MnCoGe in P-62m was studied in LDA (VWN), where its density of states within about 0.2 eV of the Fermi energy equals 0.693 states/eV per atom, its DOS spin polarization near EF equals -21.13 % and its maximum local spin moment equals 3.004 Bohr magnetons. When MnCoGe (hexagonal Ni2In-type, P63/mmc) is measured, the ordered moment is 2.4 μB (for Mn, NMR).

Ti4PtNiAl6 in Imm2 (+1% biaxial strain in the (001) plane, other dimensions held) was studied in vdW-DF-cx, where its computed Eg equals 0.00 eV.

rhombohedral NaO4U in R-3m, No. 166 was studied in LDA, where its formation enthalpy equals -2.68 eV per atom.

tetragonal FePt3 in I4/mmm, No. 139 (biaxially strained by +1.5% in the (001) plane, cell otherwise fixed) was studied in HSE12s, where its computed Eg equals 0.00 eV.